Simulation summary

1. stishovite (SiO2) (P42/mnm): PBE0@PBE calculated Eg^dir 8.256 eV; vs measured: optical gap 8.75 eV (single crystal, 290 K, optical absorption threshold)
2. Na2PdC2 (P-3m1): HSE06@PBE calculated Eg^dir 1.716 eV; vs measured: smallest direct gap 2.09 eV (powder, diffuse reflectance)
3. valentinite (antimony trioxide): DFT-PBE calculated Eg^dir 2.015 eV; vs measured: optical gap 3.32 eV (taking the transition as direct, at an unstated temperature, by diffuse reflectance, on a powder)
4. GeSi5 (P2/m), under 3 GPa pressure: HSE06@PBE calculated Eg^dir 1.183 eV
5. In5GaPAs5 (P3m1), +1.5% biaxial strain in the (0001) plane: HSE03 calculated Eg^dir 0.290 eV
6. GeSb2Se4, sheet: HSE06@PBE calculated Eg^dir 0.761 eV
7. MgAg2SiS4 (I-4), ε_biax = +4.5% in the (001) plane, all other strains zero: HSE06@PBE calculated Eg^dir 2.861 eV
8. InGaAl2N4 (P-6m2), at 8 GPa: PBE+D3(BJ)-ATM calculated Eg^dir 1.996 eV
9. monoclinic GaAlO3 (C2/m): DFT-PBE calculated Eg^dir 3.598 eV; vs measured: GaAlO3 (alloy, R-3c): band gap 6.45 eV (film, XPS energy-loss onset)
10. HfSTe, sheet: r2SCAN+D3(BJ)-ATM calculated Eg^dir 0.858 eV
11. ScSbSTe2, sheet: HSEsol (remark: doubtful: the step to a band edge, which was taken from another method's bands, may not hold here) calculated Eg^dir 0.807 eV
12. BaPbSn2O6 (Pmm2): HSE06@PBE calculated Eg^dir 3.410 eV
13. NaAuRe2O8 (I-4): hybrid DFT (HSE06) calculated Eg^dir 2.469 eV
14. sphalerite zinc selenide: GW (G0W0 from PBE) calculated Eg^dir 2.387 eV; vs measured: band gap 2.7 eV (zincblende, 298 K)
15. titanium disulfide (Pca2_1), with the lattice vectors of HfS2: hybrid DFT (HSE06) calculated Eg^dir 1.415 eV
16. WMoTe4 (P-6m2), +0.8% biaxial strain in the (0001) plane: GLLB-SC calculated Eg^dir 1.136 eV
17. ZnCd5Te6 (P31m): HSEsol calculated Eg^dir 1.432 eV
18. ReSTe (F-43m): HSE06+D3(BJ) calculated Eg^dir 1.167 eV
19. disilicon dinitride oxide (Cmc2_1), under biaxial strain of +3.6% in the (010) plane: DFT-PBEsol calculated Eg^dir 4.268 eV
20. strontium titanate (Pm-3m), under 20 GPa pressure: PBEsol+U calculated Eg^dir 2.485 eV; vs measured: SrTiO3 (cubic perovskite, Pm-3m) at ambient pressure: smallest direct gap 3.77 eV (single crystal, 300 K, spectroscopic ellipsometry)
21. InAlO3 (R32): DFT-PBE calculated Eg^dir 2.609 eV
22. wurtzite beryllium oxide, under biaxial strain of +0.5% in the (0001) plane: GW (G0W0 from PBEsol) calculated Eg^dir 10.25 eV; vs measured: unstrained BeO (wurtzite, P63mc): band gap 10.6 eV
23. Zr2GeSiO8 (R3m), under 3 GPa pressure: DFT (LDA) calculated Eg^dir 4.599 eV
24. ScBN2 (P3m1): DFT-PBE calculated Eg^dir 2.450 eV